Calculated properties

LDA run on trigonal elemental selenium in P3121, +3% (0001) biaxial strain (remark: doubtful: it relaxed to a cell whose proportions differ from the given one's by over 8%) finished: atomic volume = 24 Å³/atom [measured: unstrained Se (P3121): volume = 27.26 Å³/atom (diffraction)]
PET-OMat-S (machine-learned potential) run on AcSBr in P4/nmm finished: atomic volume = 32 Å³/atom
r2SCAN run on CrIr5 in P-62m finished: atomic volume = 14 Å³/atom
PET-MAD-S 1.6+D3(BJ) (machine-learned potential) run on iodine(III) fluoride (IF3) in Cmc21, under 2 GPa (remark: doubtful: it relaxed to a cell whose proportions differ from the given one's by over 8%) finished: atomic volume = 16 Å³/atom